DFT results

When rhombohedral Sc2Fe3Co [R-3m] is calculated with PBE, the atomic volume is 14.2 Å³/atom.
When orthorhombic Fe2CoB [Pnma] is calculated with r2SCAN, the atomic volume is 9.7 Å³/atom.
We ran r2SCAN on rhombohedral Cu2(SO4)3 [R-3] and found that its atomic volume is 12.1 Å³/atom.
When tetragonal Li4BN2(N3) [P4/mmm] is calculated with r2SCAN, the atomic volume is 12.3 Å³/atom.
When rhombohedral LaBi3Fe4O12 [R3] is calculated with r²SCAN+U, the atomic volume is 12.4 Å³/atom.
When tetragonal NdVO4 [I41/amd] is calculated with r2SCAN, the atomic volume is 14.5 Å³/atom. Experimentally, it has a volume of 14.39 Å³/atom (diffraction).
We ran r²SCAN+rVV10 on orthorhombic BaMnSbAs [Imm2] and found that its atomic volume is 27.6 Å³/atom.
When hexagonal LuPtP [P-62m] is calculated with r2SCAN, the atomic volume is 17.1 Å³/atom.
We ran r2SCAN on WNiIr [P21/m] and found that its atomic volume is 13.5 Å³/atom.
When tetragonal LaOsIrP [P4/nmm] is calculated with r2SCAN, the atomic volume is 19.7 Å³/atom.
We ran r²SCAN+U on KNiCoF6 [Cccm] and found that its atomic volume is 13.4 Å³/atom.
When Dy5Tl4 [Cmce] is calculated with PBE, the atomic volume is 29.1 Å³/atom.
We ran PBE on tetragonal BiOBr [P4/nmm] and found that its atomic volume is 24.6 Å³/atom. In the lab, BiOBr (P4/nmm) shows a volume of 20.64 Å³/atom (diffraction).
When cubic GdNi5 [F-43m] is calculated with r2SCAN, the atomic volume is 13.2 Å³/atom. Experimentally, GdNi5 (P6/mmm) has a volume of 13.79 Å³/atom (diffraction).
We ran r2SCAN on PtF4 [I41/a] (no spin) and found that its atomic volume is 12.4 Å³/atom. In the lab, PtF4 (Fdd2) shows a volume of 12.71 Å³/atom (293 K, diffraction).
We ran r2SCAN on trigonal ScBe4C2N [P-3m1] and found that its atomic volume is 8.4 Å³/atom.
We ran PBE on Cs4SrMnSe4 [I222] and found that its atomic volume is 41.6 Å³/atom.
We ran PBE on tetragonal TaCrCo2As2 [I-42d] and found that its atomic volume is 15.1 Å³/atom.
When Bi2NbO5Cl [Cm] is calculated with HSE06+D3, the atomic volume is 15.3 Å³/atom.
We ran r²SCAN+U on monoclinic K2CoGaO4 [C2] and found that its atomic volume is 14.9 Å³/atom.
When monoclinic MgZnHf2N4 [Pm] is calculated with r2SCAN, the atomic volume is 12.2 Å³/atom.
We ran r²SCAN+U on BaYFe4O8 [P1] and found that its atomic volume is 13.9 Å³/atom.
We ran r2SCAN on hexagonal Hf6FeGa2 [P-62m] (spin-paired calculation) and found that its atomic volume is 19.1 Å³/atom.
We ran r²SCAN+U on hexagonal Fr2CdNiF6 [P63/mmc] and found that its atomic volume is 17.4 Å³/atom.